{"compound": "hexagonal WC", "space_group": "P-6m2", "measured": "volume 10.38 Å³/atom (diffraction)", "method": "RPBE", "mean atomic volume [Å3/atom]": 11}
{"compound": "NaLiN2O6", "space_group": "R-3", "method": "GGA-PBEsol", "mean atomic volume [Å3/atom]": 11}
{"compound": "B2NAs", "space_group": "P-4m2", "system": "under uniaxial strain of +3% in the [110] direction", "method": "r²SCAN", "mean atomic volume [Å3/atom]": 10}
{"compound": "GaScN2", "space_group": "P3m1", "method": "r²SCAN", "mean atomic volume [Å3/atom]": 13}
{"compound": "rhombohedral TiBaO3", "measured": "volume 12.84 Å³/atom (diffraction)", "method": "PET-OMAD-S+D3(BJ) (machine-learned potential)", "mean atomic volume [Å3/atom]": 12}
{"compound": "CuAu-ordered GaInP2", "space_group": "P-4m2", "system": "ε_biax = -1.5% in the (001) plane", "method": "PET-OMat-S+D3(BJ) (machine-learned potential)", "mean atomic volume [Å3/atom]": 22}
{"compound": "rock-salt ZrN", "system": "pressurized to 2.5 GPa", "measured": "ZrN (Fm-3m) at ambient pressure: volume 11.99 Å³/atom (diffraction)", "method": "GGA-PBEsol", "mean atomic volume [Å3/atom]": 12}
{"compound": "AlGaP2", "space_group": "P-4m2", "method": "optB88-vdW", "mean atomic volume [Å3/atom]": 21}